Simulation summary

When LaSF (space group P-6m2, hexagonal) is calculated with B3PW91, the calculated band gap is 2.97 eV. Measurements on LaSF (P4/nmm) find a band gap of 2.71 eV (powder, diffuse reflectance). When CuF3 (space group C2/m, monoclinic) (-0.8% isotropic strain within the (001) plane) is calculated with r²SCAN+rVV10, the net magnetization is 0.50 μB/atom. When W3VCN (space group Imm2) (+1.5% biaxial strain in the (010) plane) is calculated with DFT-HSE06, the calculated band gap is 0.00 eV. We ran SevenNet-0 (machine-learned potential) on NbCu3 (space group Pm-3m, cubic) and found that its formation energy from the elements is 0.15 eV atom⁻¹. We ran vdW-DF-cx on MgPd2Ga (space group P4/mmm, tetragonal) and found that its lowest zone-center optical phonon frequency (negative if imaginary) is 111.2 1/cm. We ran PET-OMat-S (machine-learned potential) on InNiF6 (space group R-3, rhombohedral) (+1.5% axial strain in the [0001] direction) and found that its lowest zone-center optical phonon frequency (negative if imaginary) is 124.0 1/cm. When HgMg3TeSe3 (space group R3m, rhombohedral) is calculated with DFT-r2SCAN, the static ε_r is 10.0. When PtAu3 (space group C2/m, monoclinic) (+2.4% isotropic strain within the (001) plane) is calculated with EAM (force field), the volume is 17.6 Å^3/atom.